Computed values

[r²SCAN+U] Ba4CoTaO8 (Cmmm, no. 65): enthalpy of formation = -2.9 eV per atom
[r²SCAN+rVV10] lutetium tellurate (Lu2TeO6) (P321, no. 150): enthalpy of formation = -2.8 eV per atom
[DFT-PBE] KSnF5 (P63/mmc): enthalpy of formation = -2.6 eV per atom
[DFT-r2SCAN] Mn5Rh4Te5 (I-4): enthalpy of formation = -0.4 eV per atom
[DFT-PBE] Ag2Ba7Sr2Se8 (R-3m): enthalpy of formation = -1.8 eV per atom
[r²SCAN+rVV10] silver selenide (Ag2Se) (Cmc2_1, no. 36): enthalpy of formation = -0.1 eV per atom; vs experimental value: Ag2Se (P212121): formation enthalpy -43 kJ/mol (298 K, thermochemical tables)
[DFT-PBE] LiBaVS4 (I-4, no. 82): enthalpy of formation = -1.3 eV per atom
[r²SCAN+D4] senarmontite (antimony trioxide): enthalpy of formation = -1.4 eV per atom; vs experimental value: formation enthalpy -708.8 kJ/mol, or -1.469 eV/atom (cubic, 298 K)
[DFT-r2SCAN] Ni3Cu (R-3m, no. 166): enthalpy of formation = 0.0 eV per atom
[DFT-r2SCAN] LaRhSi (P4/nmm, no. 129): enthalpy of formation = -1.0 eV per atom
[DFT-r2SCAN] bismuth arsenate (BiAsO4) (C2/c, no. 15): enthalpy of formation = -1.3 eV per atom; vs experimental value: BiAsO4 (phase not stated): formation enthalpy -795.21 kJ/mol (298.15 K)
[DFT-r2SCAN] PdHg2Pb2 (P4/mnc, no. 128), NM calculation: enthalpy of formation = -0.1 eV per atom
[r²SCAN+U] Ni(ClO2)(SeO4) (P-1, no. 2): enthalpy of formation = -0.6 eV per atom
[DFT-r2SCAN] Nb3Ni4Sb4 (P-43m, no. 215): enthalpy of formation = -0.2 eV per atom
[DFT-PBE] LuB2C (Pbam, no. 55): enthalpy of formation = -0.5 eV per atom
[r²SCAN+rVV10] Sr2Pb3F10 (R-3m, no. 166): enthalpy of formation = -3.3 eV per atom
[DFT-r2SCAN] LiCu2P (P-3m1, no. 164): enthalpy of formation = -0.3 eV per atom
[r²SCAN+U] bismuth cobaltite (BiCoO3) (P1, no. 1): enthalpy of formation = -1.2 eV per atom
[DFT-r2SCAN] Ag2ScVS4 (Pmma): enthalpy of formation = -1.1 eV per atom
[DFT-r2SCAN] MgRu2Sn (Fm-3m): enthalpy of formation = -0.1 eV per atom
[DFT-r2SCAN] SrTa2NbO6 (Immm, no. 71): enthalpy of formation = -2.9 eV per atom
[DFT-r2SCAN] silver(II) fluoride (AgF2) (I4/mcm, no. 140): enthalpy of formation = -1.3 eV per atom; vs experimental value: AgF2 (Pbca): formation enthalpy -359.6 kJ/mol, or -1.242 eV/atom (298 K)
[HSEsol] BaCdS2 (I-42d, no. 122): enthalpy of formation = -1.5 eV per atom
[r²SCAN+rVV10] Te6ICl2 (Cm): enthalpy of formation = -0.2 eV per atom
[DFT-r2SCAN] Ba2CuUO6 (I4/m, no. 87): enthalpy of formation = -2.8 eV per atom
[DFT-r2SCAN] RhIn2 (P4/mmm): enthalpy of formation = -0.4 eV per atom
[DFT-r2SCAN] Ag3CuF6 (I4/m): enthalpy of formation = -1.4 eV per atom
[HSEsol] NaAgSiS3 (Cc): enthalpy of formation = -0.8 eV per atom
[DFT-r2SCAN] TiCoRhGe (F-43m, no. 216): enthalpy of formation = -0.6 eV per atom
[DFT-r2SCAN] EuHgSn (P6_3mc, no. 186): enthalpy of formation = -0.7 eV per atom
[r²SCAN+rVV10] RaLu2Se2Br4 (P2_1/m, no. 11): enthalpy of formation = -2.1 eV per atom
[optB86b-vdW] Lu2Se3 (R-3c): enthalpy of formation = -1.8 eV per atom